| Crystal | Space group | Case | Theory | Remark | Result | measured |
|---|---|---|---|---|---|---|
| Sr$_{2}$NiTeO$_{6}$ | I4/m | [001] axis strained uniaxially by -0.5% | r²SCAN | not the ground state | largest spin moment on one atom 1.669 μB | - |
| MoTi | Pm$\bar{3}$m | - | SCAN | - | volume 15.6 Å³ per atom | - |
| Cu$_{2}$NiSn | F$\bar{4}$3m | - | r²SCAN | - | density of states within about 0.2 eV of the Fermi level 0.358 states/eV per atom; mean Fermi velocity 9.015 10⁵ m/s | - |
| Sr$_{2}$TiGeO$_{6}$ | Fm$\bar{3}$m | - | PBEsol | - | density 5.706 g/cm³; mean distance to the nearest neighbour 2.068 Å; lattice constant a 7.697 Å; mean distance from the Ti site to its 6 nearest neighbours 1.950 Å | - |
| Ca$_{2}$AgSn | Amm2 | -1.2% (100) biaxial strain | revPBE | - | volume 28.9 Å³ per atom | - |
| hafnium zirconate | P$\bar{4}$m2 | - | PBE | without LO-TO splitting | highest zone-center phonon 644 cm⁻¹ | - |
| MoTa$_{3}$Co$_{8}$ | P3m1 | - | EAM (force field) | - | bulk modulus 186 GPa | - |
| Cu$_{2}$H$_{2}$OS | Pm | under biaxial strain of +1.6% in the (001) plane, other dimensions fixed | HSEsol | - | theoretical smallest direct gap 1.337 eV | - |
| Ta$_{2}$WGe$_{6}$ | C222 | - | PBE | - | volume 16.1 Å³ per atom | - |
| WGeSi | C2/m | -1.2% biaxial strain in the (010) plane | r²SCAN | - | volume 14.0 Å³ per atom | - |
| AgGeF6 | P-1 | on the lattice of AgSnF6 | PBEsol | - | density of states within about 0.2 eV of the Fermi level 0.536 states/eV per atom | - |
| Mo$_{4}$Se$_{5}$S$_{3}$ | Cm | - | GFN1-xTB (tight binding) | doubtful | electron effective mass 0.92 electron masses | - |
| HfNb$_{4}$N$_{5}$ | I4/mmm | [001] axis strained uniaxially by +1.5% | PBE | - | mean transverse strain -0.208 % | - |
| chromium phosphorus tetrasulfide | - | ultrathin sheet | rVV10 | - | ionization energy 5.77 eV | - |
| B2 AuZn | - | - | PBE | - | density of states within about 0.2 eV of the Fermi level 0.233 states/eV per atom; mean Fermi velocity 15.26 10⁵ m/s | - |
| Ti$_{4}$VCN$_{4}$ | Immm | -1% (001) biaxial strain | r²SCAN | - | theoretical band gap 0.00 eV | - |
| Na$_{2}$Zn$_{2}$CS | P4mm | - | SevenNet-l3i5 (machine-learned potential) | - | volume 17.7 Å³ per atom | - |
| Sr$_{3}$Fe$_{2}$O$_{5}$Br$_{2}$ | I4/mmm | +1.5% (001) biaxial strain | LDA | not the ground state | density of states within about 0.4 eV of the Fermi level 0.349 states/eV per atom; spin polarisation near the Fermi level -23.00 %; largest spin moment on one atom 2.956 μB | unstrained Sr3Fe2O5Br2 (I4/mmm): ordered moment = 4.08 μB (for Fe, 4 K, neutron powder diffraction) |
| TiGe$_{3}$O$_{8}$ | Immm | - | PBEsol | - | lowest optical phonon at the zone centre (negative if imaginary) 92.49 cm⁻¹; mean electronic relative permittivity 5.232; long-wavelength refractive index (mean over directions) 2.287 | - |
| 4H-carborundum | - | - | EDIP (force field) | - | volume 10.4 Å³ per atom | SiC (R3m): volume = 10.35 Å³/atom (diffraction) |
| MgZnO$_{2}$ | P4/mmm | -0.75% (001) biaxial strain | PBEsol | - | strain normal to the (001) plane 0.666 % | - |
| CdZnO2 | R3m | - | r²SCAN | - | volume 13.9 Å³ per atom | - |
| Fe$_{5}$Co$_{2}$Pt$_{2}$Ni | P4/mmm | - | WC | - | density of states within about 0.2 eV of the Fermi level 0.808 states/eV per atom; spin polarisation near the Fermi level -50.85 %; largest spin moment on one atom 2.705 μB | - |
| 2H-SnS2 | P-3m1 | - | GW (G0W0 from PBE) | - | theoretical smallest direct gap 2.632 eV | smallest direct gap = 2.88 eV (CdI2 type, single crystal, forbidden direct transitions, optical absorption) |